Within MACE-MPA-0 (machine-learned potential), MoMn3Te4 (space group P-43m) is found to have a lowest zone-center optical phonon frequency (negative if imaginary) of -46.06 cm^-1.

monoclinic ordered RbTe₀.₇₅Se₀.₂₅ (space group Pm, monoclinic) was studied in PET-OMat-S (machine-learned potential) (remark: without LO-TO splitting), where its maximum zone-center phonon frequency (no LO-TO splitting) equals 190 cm^-1.

Within HSE06+D3, C8H10 (space group Pbca) (-3% biaxial strain in the (100) plane) (remark: doubtful: two programs disagree under rVV10) is found to have an atomic volume of 9.2 Å^3/atom. In experiments on unstrained C8H10 (Pbca), the volume is 9.77 Å³/atom (150 K, diffraction).

monoclinic NaNi₂In₂ (space group C2/m, monoclinic) was studied in DFT-r2SCAN, where its lowest zone-center optical phonon frequency (negative if imaginary) equals 101.4 cm^-1.

Within r²SCAN+rVV10, C5FeS5 (space group C2/c) (at 2 GPa) is found to have a hole effective mass (harmonic mean over directions) of 1.584 mₑ.

monoclinic ordered WSe₁.₂₅Te₀.₇₅ (space group Cm, monoclinic) (+3.6% uniaxial strain along [010], other dimensions held) was studied in SCAN, where its calculated min. direct gap equals 0.959 eV.

orthorhombic Nb₃SnC (space group Cmcm, orthorhombic) was studied in PET-MAD-S 1.6 (machine-learned potential) (remark: without LO-TO splitting), where its maximum zone-center phonon frequency (no LO-TO splitting) equals 625 cm^-1.

Within MACE-MPA-0 (machine-learned potential), Ni3CuAl4 (space group P2/m) is found to have an enthalpy of formation of -0.48 eV per atom.

rhombohedral CoNi₄ (space group R3̄m, rhombohedral) (+2.4% uniaxial strain along [0001]) was studied in DFT-PBEsol, where its lattice parameter a equals 2.434 Å, its lattice constant c equals 30.75 Å, its density equals 9.273 g/cm3, its average nearest-neighbor distance equals 2.434 Å, its shortest Co–neighbor distance in the first coordination shell equals 2.434 Å and its maximum first-shell bond length around cobalt equals 2.472 Å.

Within vdW-DF3-opt1, Cu2Ga2SeTe3 (space group Amm2) (remark: doubtful: it includes the strain energy of another functional's geometry) is found to have a total-energy difference E − E(ordered C2) of 53.92 meV/atom.

Pd5Si3 (space group Cmmm) was studied in DFT-r2SCAN, where its enthalpy of formation equals -0.42 eV per atom.

Within PET-OMat-S (machine-learned potential), tetragonal FeSbO₄ (space group I4₁md, tetragonal) is found to have an atomic volume of 11.5 Å^3/atom.

Within DFT-HSE06, CoPtGeSi (space group Pmc21) (+1.8% shear strain between [001] and [100]) is found to have an electronic DOS in a window of about ±0.2 eV centered on the Fermi energy of 0.114 states/eV per atom, an energy difference ΔE with respect to the unstrained lattice of 1.604 meV/atom and a σ_shear of 2.069 GPa.

Within DFT-PBEsol, rhombohedral In₃Te₂ (space group R3̄m, rhombohedral) is found to have an atomic volume of 29.7 Å^3/atom.

rhombohedral MnFe₂Al₄ (space group R3̄m, rhombohedral) was studied in PET-OMat-S (machine-learned potential), where its atomic volume equals 13.6 Å^3/atom.

C2H8N2 (space group P21/c) (at 2 GPa) was studied in DSH, where its calculated min. direct gap equals 8.158 eV.

Within DFT-HSE06, cubic YGaBr₆ (space group Fm3̄m, cubic) is found to have a calculated bandgap energy of 1.98 eV.

Within DFT-PBEsol, AlRh (space group C2/m) (on the lattice of AlCu) is found to have a calculated bandgap energy of 0.00 eV.

tetragonal MgScZr (space group I4mm, tetragonal) was studied in DFT-r2SCAN, where its enthalpy of formation equals -0.05 eV per atom.

Within DFT-HSE06, orthorhombic In₄GaScN₆ (space group Pmm2, orthorhombic) is found to have a calculated min. direct gap of 1.486 eV.

monoclinic VMnSe₅ (space group P2₁/m, monoclinic) was studied in rVV10, where its enthalpy of formation equals -0.43 eV per atom.

Within DD-RSH-CAM+SOC, rhombohedral Rb₃K₂AgSb₂ (space group R3̄m, rhombohedral) is found to have a calculated bandgap energy of 1.49 eV.

Zr2TaMn3 (space group P4/mmm) (+1.6% uniaxial strain along [001]) was studied in DFT-PBEsol, where its atomic volume equals 15.1 Å^3/atom.

Within DFT-HSE06, rhombohedral PbSi₆C₃ (space group R3m, rhombohedral) is found to have a calculated bandgap energy of 0.00 eV.